Simulation summary

With rVV10, we obtain for a sheet of Hf2ZrTiTe8 (space group C2/m) (1 layer) a calculated band gap of 0.00 eV.
Calculations on NiAu$_{4}$Ag (space group P4/mmm) with HSEsol yield a calculated band gap of 0.00 eV.
Calculations on a 2D sheet of MoReS$_{4}$ (space group Cm) (layer count 1) with HSE03 yield a calculated band gap of 0.80 eV.
Calculations on K$_{2}$Pd$_{2}$CoS$_{4}$ (space group Fmmm) with HISS yield a calculated band gap of 2.29 eV.
With optB88-vdW, we obtain for the (110) surface of K3ReH6 (space group Fm-3m) (6.0 Å film) a calculated band gap of 0.00 eV.
With HISS+SOC, we obtain for the (100) face of Ag$_{2}$SnS$_{2}$Se (space group Cmc2$_{1}$) (d$_{slab}$ = 18.3 Å) a calculated band gap of 1.96 eV.
With DFT (LDA), we obtain for the (110) face of KVCl$_{6}$ (space group F$\bar{4}$3m) (d$_{slab}$ = 10.2 Å) a calculated band gap of 0.86 eV.
In the lab, bulk Ti (hexagonal) shows a band gap of 0 eV (a metal, no gap). Calculations on the (10$\bar{1}$1) face of omega-Ti (d$_{slab}$ = 15.9 Å) with DFT-HSE06 yield a calculated band gap of 0.00 eV.
Calculations on Hf$_{5}$NbB$_{4}$ (space group P4/m) with DFT-HSE06 yield a calculated band gap of 0.00 eV.
With HISS+SOC, we obtain for a (100) thin film of Pb$_{2}$SnS$_{3}$ (thickness ≈ 8 Å, indexed as {110} in the underlying cubic cell, Cd substituted for the outermost Pb) a calculated band gap of 1.62 eV.
Calculations on double perovskite NaBa$_{2}$O$_{6}$I with HSEsol yield a calculated band gap of 4.67 eV.
In the lab, bulk TaNO (P21/c) shows a band gap of 2.5 eV (approximate value). Calculations on the (100) face of baddeleyite-type TaNO (d$_{slab}$ = 4.9 Å) with HSEsol yield a calculated band gap of 2.08 eV.
With DFT-HSE06, we obtain for the (110) face of Ti$_{2}$Ta$_{2}$NbRu$_{5}$ (space group P4/mmm) (d$_{slab}$ = 8.6 Å) a calculated band gap of 0.00 eV.
Calculations on the (100) face of CaYZn$_{4}$ (space group Immm) (d$_{slab}$ = 6.6 Å) with DFT-HSE06 yield a calculated band gap of 0.00 eV.
Calculations on the (10-10) surface of HfRhGe (space group P-62m) (5.7 Å film) with DFT-HSE06 yield a calculated band gap of 0.00 eV.
With AM05, we obtain for Ti$_{3}$Fe (space group Pm$\bar{3}$n) a calculated band gap of 0.00 eV.
Measurements on bulk TaP (I41md) find a band gap of 0 eV (metallic, no gap). Calculations on the (100) surface of TaP (space group I41md) (9.9 Å film) with DFT-r2SCAN yield a calculated band gap of 0.00 eV.
Calculations on Ba$_{2}$SrRuO$_{5}$ (space group Immm) with DFT-HSE06 yield a calculated band gap of 0.00 eV.
Calculations on ScAuIn (space group P6$_{3}$/mmc) with r2SCAN+SOC yield a calculated band gap of 0.00 eV.
With PBEsol+DMFT, we obtain for MnCoCuNi (space group Pmmm) a calculated band gap of 0.00 eV.
With DFT-HSE06, we obtain for Ba2SH2 (space group P-3m1) a calculated band gap of 3.08 eV.
With DFT-r2SCAN, we obtain for the (010) face of PtPd$_{5}$GeSi$_{2}$ (space group Amm2) (d$_{slab}$ = 11.2 Å) a calculated band gap of 0.00 eV.
Calculations on PtNi$_{5}$Al$_{6}$ (space group Cmmm) with HISS yield a calculated band gap of 0.00 eV.
With DFT-HSE06, we obtain for the (100) face of AgCu$_{4}$ (space group P4/nmm) (d$_{slab}$ = 10.8 Å) a calculated band gap of 0.00 eV.